Computed values

HSE06 run on HfSe₃, I_{Se} (3-fold site) in a sheet, 1 in 48 finished: theoretical widest gap near the Fermi level = 0.662 eV, theoretical gap between filled and empty levels = 0.000 eV
r2SCAN+D3(BJ) run on ordered In₀.₂₅Ga₀.₇₅Se [Pmm2], I_{Se} (site 2 of 4), 1 in 16 finished: theoretical widest gap near the Fermi level = 0.895 eV, theoretical gap between filled and empty levels = 0.000 eV
PBEsol run on Al₂GeSiO₇ [Cc], neutral V_{O} (site 4 of 7), 44-atom cell finished: theoretical widest gap near the Fermi level = 3.616 eV, theoretical gap between filled and empty levels = 3.616 eV
HISS run on SnSrNa₂Cl₆ [R3], neutral Sr_{Na} (site 1 of 2), 30-atom cell finished: theoretical widest gap near the Fermi level = 2.292 eV, theoretical gap between filled and empty levels = 2.086 eV, net spin moment of the cell = 1 μB, largest spin moment on one atom = 0.402 μB
BLYP run on Sr₂Sb₂O₂S₃ [C2/m], As_{S} (10-fold site), 1 in 9 finished: theoretical widest gap near the Fermi level = 1.177 eV, theoretical gap between filled and empty levels = 0.000 eV [experiment: undoped Sr2Sb2O2S3 (P21/c): band gap = 2.44 eV (powder, diffuse reflectance)]
GW (G0W0@r2SCAN) run on HCrO₂ [Cc], neutral V_{O} (site 1 of 2), 32-atom cell finished: theoretical widest gap near the Fermi level = 2.839 eV, theoretical gap between filled and empty levels = 2.839 eV [experiment: HCrO2 (phase not stated): optical gap = 3.0 eV (n-type inner layer of passive film on Cr, pH 8.5 buffer, photocurrent spectroscopy)]
HSE06 run on BeV2O6 [C2] finished: theoretical widest gap near the Fermi level = 4.024 eV, theoretical gap between filled and empty levels = 4.024 eV
HSE06 run on ZnLi₂GeS₄ [Pc] finished: theoretical widest gap near the Fermi level = 3.920 eV, theoretical gap between filled and empty levels = 3.920 eV [experiment: band gap = 3.49 eV (β, monoclinic)]
DD-RSH-CAM run on CrKCs₂Br₆ [Fm3̄m] finished: theoretical widest gap near the Fermi level = 4.911 eV, theoretical gap between filled and empty levels = 4.911 eV, largest spin moment on one atom = 3.029 μB
r2SCAN0 run on ordered Mg₀.₅Zn₀.₅SiP₂ [I4̄], Au_{Zn}, 1 in 5 (remark: doubtful) finished: theoretical widest gap near the Fermi level = 1.179 eV
OFR2 run on ZnHg₂Te₃ [P3m1], Li_{Hg} (site 1 of 2), 1 in 8 finished: theoretical widest gap near the Fermi level = 0.219 eV, theoretical gap between filled and empty levels = 0.000 eV
r2SCAN run on MgK₂Cl₂I₂ [I4/mmm], neutral Hᵢ, 35-atom cell finished: theoretical widest gap near the Fermi level = 2.808 eV, theoretical gap between filled and empty levels = 2.808 eV